First-principles data

Compound, Symmetry, System, Theory, Cell volume per atom [A^3/atom], measured
KAuSeO6, P312, -, SevenNet-0 (machine-learned potential), 15.8, -
Ga2Al3P5, I-4m2, at 4.5 GPa, SCAN, 19.4, -
K2MoO4, Fd-3m, -, PET-OMAD-S (machine-learned potential), 17.3, K2MoO4 (C2/m): volume 18.21 Å³/atom (diffraction)
MgGeN2, R3m, -2% biaxial strain in the (0001) plane, DFT-PBE, 11.9, -
GeSi2O6, C222, +1.5% uniaxial strain along [001], PET-OMAD-S+D3(BJ) (machine-learned potential), 14.5, -
AuCuAl4, Cccm, -2.4% uniaxial strain along [100], MACE-MPA-0 (machine-learned potential), 16.1, -
MgCd2Hg3S6, P3m1, -, DFT (r2SCAN), 25.3, -
PtAu7, Fm-3m, -, DFT (r2SCAN), 17.2, -